At the DFT-LDA level, L21 TiCu2In shows a density of states within about 0.2 eV of the Fermi level of 0.460 states/eV per atom and a mean Fermi velocity of 4.589 10⁵ m/s.
At the SCAN+rVV10 level, Heusler Co2MnSb (pressure: 3 GPa) shows a volume of 13 Å³ per atom.
At the HSE level, In5PAsSb3 (space group Imm2) shows a calculated band gap of 0.3 eV.
When unstrained GaSe (hexagonal, P63/mmc) is measured, the density is 5.03 g/cm³. When unstrained GaSe (β (GaS type), P63/mmc) is measured, a = 3.759 Å (β assignment uncertain). According to r²SCAN+D3(BJ), 2H β-GaSe (-0.75% axial strain in the [1-100] direction) has a lattice constant a of 3.734 Å, a lattice constant c of 16.14 Å, a density of 5.043 g/cm³, a mean distance to the nearest neighbour of 2.439 Å, a shortest distance from Se to its first shell of neighbours of 2.449 Å and a longest distance from Se to its first shell of neighbours of 2.454 Å.
At the AK13 level, wolframite-type ScNbO4 (-1% axial strain in the [001] direction) shows a mean electronic relative permittivity of 5.013 and a long-wavelength refractive index (mean over directions) of 2.239.
At the GGA-PBEsol level, tetragonal NaInTe2 (space group I-42d) shows a bulk modulus of 20 GPa.
At the r²SCAN+D4 level, rhombohedral ordered Hg0.2Zn0.8Te (space group R3m) (-1.5% axial strain in the [1-100] direction) shows an energy relative to the unstrained cell of 1.242 meV/atom and a uniaxial stress, positive in tension of -0.891 GPa.
According to r²SCAN+SOC, cubic NaCaIrH6 (space group F-43m) has a calculated smallest direct gap of 3.515 eV.
According to PET-MAD-S 1.6 (machine-learned potential), trigonal NaGaPH (space group P3m1) has a lowest optical phonon at the zone centre (negative if imaginary) of 113.8 cm⁻¹.
According to WC, tetragonal NbPd6Ga (space group P4/mmm) has a density of states within about 0.2 eV of the Fermi level of 0.234 states/eV per atom.
At the MACE-MPA-0 (machine-learned potential) level, rhombohedral In2LuAlS6 (space group R3) shows a shear modulus (Hill average) of 30.19 GPa, a Young's modulus (Hill average) of 80.15 GPa, an elastic constant C11 of 124.2 GPa, an elastic constant C12 of 64.71 GPa, an elastic constant C13 of 51.51 GPa and an elastic constant C33 of 114.9 GPa.
At the GGA-PBEsol level, PNO (space group Cc) shows a calculated band gap of 5.0 eV.
At the r²SCAN+rVV10 level, Ti6ReMoNi4 (space group I4/mmm) shows a volume of 14 Å³ per atom.
At the HSE level, monoclinic InAlGa2O6 (space group Cm) shows a mean distance from Al to its 4 nearest neighbours of 1.925 Å and a mean distance from Ga to its 4 nearest neighbours of 1.850 Å.
According to r²SCANh, monoclinic PbScO2F (space group P21/m) has a calculated smallest direct gap of 4.170 eV.
At the HSE level, rhombohedral In7P3AsSb3 (space group R3m) shows a calculated band gap of 0.0 eV.
Experimentally, unstrained BiAsO4 (I41/a) has a volume of 12.58 Å³/atom (diffraction). According to GGA-PBEsol, tetrarooseveltite (BiAsO4) (-0.5% equibiaxial strain in (110)) has a volume of 13 Å³ per atom.
According to r²SCAN, hexagonal Ti6InSn2 (space group P-62m) has an energy of formation of -0.2 eV per atom.
According to GGA-PBEsol, cubic MnFePdGa (space group F-43m) has an energy of formation of -0.2 eV per atom.
According to r²SCAN, tetragonal SnS2 (space group I-42d) has a volume of 29 Å³ per atom.
At the DFT-LDA level, tetragonal Hf2TaRu (space group P4/mmm) shows a density of states within about 0.2 eV of the Fermi level of 0.859 states/eV per atom and a mean Fermi velocity of 4.611 10⁵ m/s.
In the lab, OsSbS (P21/c) shows a band gap of 1.2 eV (powder, 300 K, handbook value). According to HSE, monoclinic OsSbS (space group P21/c) has a calculated smallest direct gap of 2.055 eV.
At the GGA-PBEsol level, tetragonal Hf2PdSb3 (space group P-4m2) shows a density of states within about 0.2 eV of the Fermi level of 0.534 states/eV per atom.
At the r²SCAN+SOC level, tetragonal PdAuZn (space group I4mm) ((001) plane strained biaxially by +2.25%, remaining dimensions unchanged) shows a density of states within about 0.2 eV of the Fermi level of 0.313 states/eV per atom and a mean Fermi velocity of 8.456 10⁵ m/s.